{"formula": "tetragonal Cu2BeSnTe4 (copper beryllium tin telluride)", "sg": "I-4, tetragonal", "xc": "r2SCAN with spin-orbit coupling", "electronic band gap E_g at the r²SCAN+SOC level [eV]": 0.21}
{"formula": "Cu2ZnSiTe4", "sg": "I-4", "xc": "r2SCAN with spin-orbit coupling", "electronic band gap E_g at the r²SCAN+SOC level [eV]": 0.58, "experimental value": "Cu2ZnSiTe4 (tetragonal, I-42m): band gap 1.47 eV"}
{"formula": "trigonal Mg3SeS2", "sg": "P-3m1, trigonal", "xc": "r2SCAN with spin-orbit coupling", "electronic band gap E_g at the r²SCAN+SOC level [eV]": 2.56}
{"formula": "ZnInAsTe", "sg": "R3m", "xc": "r2SCAN with spin-orbit coupling", "electronic band gap E_g at the r²SCAN+SOC level [eV]": 0.37}
{"formula": "orthorhombic Ba2YGaTe5 (barium yttrium gallium telluride)", "sg": "Cmc21, orthorhombic", "xc": "r2SCAN with spin-orbit coupling", "electronic band gap E_g at the r²SCAN+SOC level [eV]": 0.49, "experimental value": "band gap 1.08 eV (powder, diffuse reflectance)"}